Calculated properties

Calculations on Mg2CdO3 in Immm with PBE0@PBE yield a calculated smallest direct gap of 4.479 eV. With r2SCAN+D3(BJ), we obtain for a two-dimensional crystal of Hf₂SnS₆ in #12 (number of layers: 1) a hole mass (harmonic mean over directions) of 0.446 m_e. With PBEsol, we obtain for Al on the Si site (AlSi) in willemite-II Si₃N₄ in #220 (1 of 12 replaced) a lattice constant a of 6.490 Å, a mean distance from the doped site to its 4 nearest neighbours of 1.860 Å and a change in volume per atom of 1.520 %. With LDA, we obtain for ZrSSe in #160 a mean Fermi velocity of 1.917 10⁵ m/s. With PET-OMat-S (machine-learned potential), we obtain for W₂MoGe₂Si₄ in #12 a shear modulus (Hill average) of 143.2 GPa, a Young's modulus (Hill average) of 344.8 GPa, a Poisson's ratio (Hill average) of 0.204, a longitudinal speed of sound in a polycrystal of 6.409 km/s, a transverse speed of sound in a polycrystal of 3.910 km/s and an elastic Debye temperature of 530.8 K. With revPBE, we obtain for FeCoP in #189 a magnetic moment of 0.7 μB/atom. With PBE, we obtain for chalcopyrite ZnGeP₂ in #122 a volume of 20 Å³/atom. Measurements on it find a volume of 20.05 Å³/atom (diffraction). Calculations on a CoPdGeSi(1 0 0) slab in #4 (thickness t = 14.1 Å) with PBE (remark: doubtful: it includes the strain energy of another functional's geometry) yield a surface energy of 0.8 J/m2. With SCAN, we obtain for NbSe₂ in #194 a density of states within about 0.2 eV of the Fermi level of 0.839 states/eV per atom. With PBE, we obtain for SnSiO4 in P2 (remark: doubtful) a hole mass (harmonic mean over directions) of 3.516 m_e. With optB88-vdW, we obtain for the (111) surface of Pt3Hg in Pm-3m (11.5 Å film) (remark: doubtful: it includes the strain energy of another functional's geometry) a surface energy of 1.2 J/m2. With LDA, we obtain for Si on the P site (SiP) (site 1 of 4) in Ga₃BP₄ in #160 (Si doping level: 25%) a calculated widest gap near the Fermi level of 0.607 eV and a calculated gap between filled and empty levels of 0.000 eV. Calculations on a neutral vacant O site (VO) (next to 1 Ge and 2 Si) in ordered Ge₀.₅Si₀.₅O₂ in #65 (biaxial ε∥ = +1.6% on (001) ≡ {001}_tet, 24 atoms/cell, μi from the pure elements) with PBEsol (remark: doubtful: it includes the strain energy of another functional's geometry) yield a formation energy of 4.8 eV. Calculations on a monoclinic InGaO₃(1 0 0) slab (thickness t = 19.1 Å) with HSE06@PBE (remark: doubtful: differences from other cells or methods may come from unequal k-meshes, smearings or other settings) yield a calculated band gap of 3.3 eV. When bulk InGaO3 (β-Ga2O3 type, C2/m) is measured, the band gap is 3.3 eV (approximate). With HSE06@PBE, we obtain for a SiO₂(0 1 0) slab in #9 (thickness t = 13.2 Å) a calculated band gap of 3.5 eV. Measurements on bulk SiO2 (quartz, P3121) find a band gap of 9.0 eV (approximate). Calculations on a RuCoSi₂(1 0 0) slab in #4 (thickness t = 13.7 Å) with PBEsol yield a work function of 4.5 eV.